## BeSiP2 in P-4m2
r2SCAN results
mean atomic volume: 17 Å3/atom

## YBeSiO4(OH) in P21/c
r2SCAN results
mean atomic volume: 10 Å3/atom

## In15GaN16 in P3m1
r2SCAN+rVV10 results
mean atomic volume: 15 Å3/atom

## Mo$_4$N$_7$V$_2$ in P6$_3$/mcm, #193
r2SCAN results
mean atomic volume: 10 Å3/atom

## Ti3Re23Si3 in R3m
r2SCAN results
mean atomic volume: 15 Å3/atom

## ClCrO in Pmmn, #59
r2SCAN+U+rVV10 results
mean atomic volume: 16 Å3/atom

## CN$_3$Ta$_4$ in P6$_3$/mmc, #194
r2SCAN results
mean atomic volume: 11 Å3/atom

## HfTe in P4/nmm, #129
r2SCAN+D3 results
mean atomic volume: 25 Å3/atom

## Mg$_5$Pt$_6$Tl in P4/mmm, #123
PBEsol results
mean atomic volume: 16 Å3/atom

## C$_3$Mg$_2$N$_6$Zn in R$\bar{3}$c, #167
r2SCAN results
mean atomic volume: 11 Å3/atom

## moissanite-6H (CSi)
HSE06+D3 results
mean atomic volume: 10 Å3/atom
experiment: volume = 10.36 Å³/atom (6-layer polytype, diffraction)

## AgLiSnTe$_4$Zn in I$\bar{4}$, #82
r2SCAN+rVV10 results
mean atomic volume: 31 Å3/atom

## Br$_5$IrSn in P2$_1$2$_1$2$_1$, #19, ISPIN = 1
r2SCAN results
mean atomic volume: 37 Å3/atom

## O$_4$Pb$_3$ in P2$_1$/c, #14
r2SCAN results
mean atomic volume: 19 Å3/atom
experiment: O4Pb3 (Pbam): volume = 18.19 Å³/atom (180 K, diffraction)

## AsMo$_2$ReTe$_3$ in P$\bar{1}$, #2
r2SCAN results
mean atomic volume: 25 Å3/atom

## CaIn in I4/mmm, #139
r2SCAN results
mean atomic volume: 28 Å3/atom